First-principles data

RuCu₇ (Fm3̄m) was studied in PBEsol+DMFT, where its largest screened d-shell local moment in the paramagnetic phase equals 0.282 μ_B, its largest instantaneous d-shell magnetic moment equals 1.459 μ_B and its quasiparticle mass enhancement equals 1.140.

Within MACE-MPA-0 (machine-learned potential), La2FeRu2Ni (C2/m) is found to have a shear modulus (VRH average) of 22.85 GPa, an isotropic Young's modulus in the Voigt–Reuss–Hill (VRH) scheme of 64.18 GPa, a νH of 0.404, an aggregate compressional wave velocity VP of 3.965 km/s, a polycrystalline shear wave velocity of 1.591 km/s and a θD^el of 203.9 K.

Within PET-OMAD-S (machine-learned potential), NiAs-type MgTe (P63/mmc) (+4.5% biaxial strain in the (0001) plane) is found to have an atomic volume of 27.3 Å³ per atom. Experiment gives unstrained MgTe (P63mc) a volume of 32.42 Å³/atom (diffraction).

Co₆WNb (P3̄m1) was studied in PET-OMat-S (machine-learned potential), where its atomic volume equals 11.8 Å³ per atom.

Within MS2, Hf3NbO8 (P-4m2) (-1.5% biaxial strain in the (001) plane) (remark: doubtful: the average over energy may be far from the value at the Fermi level itself, and can even change the other way) is found to have a density of states within about 0.4 eV of the Fermi energy of 0.322 states/eV per atom.

CoLaSiP (P4/nmm) (at the lattice parameters of LaIrSiP) was studied in GGA-PBEsol, where its density of states within about 0.2 eV of the Fermi energy equals 0.558 states/eV per atom, its spin polarization around the Fermi energy equals 24.36 %, its shear modulus (VRH average) equals 44.40 GPa, its isotropic Young's modulus in the Voigt–Reuss–Hill (VRH) scheme equals 109.7 GPa, its c11 equals 156.9 GPa and its c12 equals 43.92 GPa.

Within r²SCAN, Fe₃MnN₄ (Fmm2) is found to have an a-axis length of 5.955 angstrom, a length of lattice vector b of 5.955 angstrom, a unit-cell edge length c of 8.451 angstrom, a calculated density of 6.174 g/cm³ and a mean nearest-neighbor separation of 1.818 angstrom.

Al₂PdFe₂B₂ (Cmmm) (under biaxial strain of -0.8% in the (001) plane) was studied in HISS, where its density of states within about 0.2 eV of the Fermi energy equals 0.158 states/eV per atom, its spin polarization around the Fermi energy equals -1.96 % and its maximum site-projected spin moment equals 2.112 μ_B.

Within GGA-PBEsol, Ir₇Hf (Fm3̄m) is found to have a bulk modulus K of 345 GPa.

Within GAM, IrLa₂CaO₆ (R3̄) is found to have a formation energy of -2.18 eV atom⁻¹.

Ti₇HfO₁₆ (P1) (+2% axial strain along [001] at fixed cross-section) was studied in GGA-PBEsol, where its directional harmonic mean hole mass ⟨1/mh*⟩⁻¹ equals 1.531 m_0, its strain energy Es equals 3.611 meV per atom and its stress along the uniaxial loading direction (positive for tension) equals 5.794 GPa.

PbGe₇SeTe₇ (Cm) ([100] axis strained uniaxially by -1.5%) was studied in HSE, where its calculated lowest direct bandgap equals 0.694 eV.